Simulation summary

CsMnI3 [P63/mmc]; r²SCAN; largest single-site spin moment (m$_{max}$): 4.460 μB; vs observed: ordered moment 3.7 μB (for Mn, at a low temperature, by neutron scattering)
Cl1 Fe1 O1 [P2/c], -1.5% strain along [100], no Poisson relaxation; LDA+U; largest single-site spin moment (m$_{max}$): 4.005 μB